Calculated properties

compound	space group	case	functional	remark	result	measured
Mg3Lu	Fm-3m	-	SOGGA	-	DOS within ~0.2 eV of E_F 0.450 states/eV per atom; average electron speed at the Fermi level 7.404 10⁵ m/s	-
SrAu2Te2	P-3m1	-	rev-vdW-DF2	-	E_form -0.63 eV atom⁻¹	-
SrZrCu2Zn2	P-3m1	-	LDA	-	atomic volume 18.5 A^3/atom	-
AgNi2Cu3	P6/mmm	-	HSE06	-	lowest ω_opt(Γ) (< 0 if imaginary) -80.61 1/cm	-
ordered Y2Si0.5Ge1.5O7	Pm	-	HSE06	-	computed bandgap energy 5.86 eV	-
niobium disilicide (NbSi2)	Cmcm	+1.2% biaxial strain in the (001) plane	r²SCAN	-	computed bandgap energy 0.00 eV	unstrained NbSi2 (P6222): band gap 0 eV (a metal, no gap)
CsRbLi2Hg2S4	Cmm2	-	PET-MAD-S 1.6 (machine-learned potential)	-	bulk modulus B 21 GPa	-
Cs2AgF3	Immm	-	r²SCAN	-	E_form -2.23 eV atom⁻¹	-
strontium indium oxide (SrIn2O4)	Pnma	-1.6% biaxial strain in the (001) plane	r²SCAN	-	atomic volume 13.0 A^3/atom	unstrained SrIn2O4 (Pnma): volume 13.10 Å³/atom (diffraction)
B2 AuMg	Pm-3m	-	GGA-PBEsol	-	DOS within ~0.4 eV of E_F 0.276 states/eV per atom; largest normal-mode wavenumber at the simulation cell's Brillouin-zone center 258.9 1/cm	-
Ir5Pt3	P4/mmm	-	r²SCAN	without LO-TO splitting	highest optical phonon frequency at Γ 196 1/cm	-
RbK2InCl4	P2/m	+1.5% biaxial strain in the (001) plane	r²SCAN	-	lowest ω_opt(Γ) (< 0 if imaginary) 17.35 1/cm; ε_∞ (isotropic average) 2.714; static refractive index n(0) averaged over directions 1.647	-
Zn3Be3Se5Te	P3m1	-	r2SCAN0	-	computed E_g^dir 3.677 eV	-
MoPd	Pmma	-	LDA	-	DOS within ~0.2 eV of E_F 0.790 states/eV per atom; average electron speed at the Fermi level 3.857 10⁵ m/s	-
Sr3VPO8	R3m	at 10 GPa	PBE0	-	computed E_g^dir 6.663 eV	-
diruthenium trisilicide (Ru2Si3)	P-3m1	-	r²SCAN	-	ρλ along the c-axis 11.09 10⁻¹⁶ Ω m²	-
MnPt5	Cmmm	-	MACE-MPA-0 (machine-learned potential)	-	atomic volume 15.3 A^3/atom	-
TiMnTe4	P-3m1	+2.25% shear strain between [11-20] and [0001]	r2SCAN+rVV10	-	net magnetization 0.52 μ_B/atom	-
Fe8Al	I4/mmm	-	GGA-PBEsol	-	single-crystal elastic constant C13 168.5 GPa; single-crystal elastic constant C33 326.1 GPa; single-crystal elastic constant C44 151.0 GPa; maximum spin magnetic moment on a single atom 2.138 μB; Poisson's ratio (Hill) 0.283; polycrystalline longitudinal elastic wave velocity v_l 6.671 km/s	-
MgMoRh2	P4/mmm	-	HSE06	doubtful	average electron speed at the Fermi level 7.323 10⁵ m/s	-
CaZn2In	P4/mmm	-	vdW-DF-cx	-	E_form -0.14 eV atom⁻¹	-
SrCu2Si2	I4/mmm	-	GGA-PBEsol	-	DOS within ~0.2 eV of E_F 0.320 states/eV per atom; polarization-averaged intraband plasma energy 5.820 eV; basal-plane Drude plasma energy ħω_p 5.424 eV; ω_p ∥ c 6.541 eV; (ρλ)_avg over directions 12.16 10⁻¹⁶ Ω m²; ρλ perpendicular to the c-axis 13.64 10⁻¹⁶ Ω m²	-
Na2AcLaSe4	P2/m	-	HSE06	-	computed E_g^dir 3.049 eV	-
Fr5CuO2Po	P4/mmm	-	N12-SX	-	computed E_g^dir 1.350 eV	-
ordered Cs0.75Rb1.25Te	Pm	-	LDA	-	computed bandgap energy 1.63 eV	-
ordered Sc0.5Ga0.5N	P3m1	-1.5% uniaxial strain along [1-100]	PET-MAD-S 1.6 (machine-learned potential)	-	atomic volume 12.8 A^3/atom	-
ordered CaTiSn0.5Si0.5O5	C2	-	r2SCAN+D3(BJ)-ATM	-	atomic volume 12.3 A^3/atom	-
WC-type molybdenum mononitride	P-6m2	+3.6% shear strain between [11-20] and [0001]	PET-OMat-S (machine-learned potential)	-	E_strained − E_unstrained 4.457 meV/atom; shear stress σ_s 3.847 GPa	-
CrFe4Cu	F-43m	-	PBEsol+DMFT	-	largest long-lived d-shell local moment in the paramagnetic state 3.856 μB; largest equal-time local magnetic moment of any d shell 4.045 μB	-
vanadium monoboride (VB)	I41/amd	-	SCAN+rVV10	-	computed bandgap energy 0.00 eV	VB (Cmcm): band gap 0 eV (metallic, no gap)
Cu2SnCl6	R3	+1.5% biaxial strain in the (0001) plane	HSE06+D3(BJ)	-	computed E_g^dir 2.409 eV; E_strained − E_unstrained 2.053 meV/atom; average in-plane normal stress (+ tensile, − compressive) 0.946 GPa	-
Ca2C3	Pnnm	-	TASK	doubtful	electron effective mass 0.75 m_e	-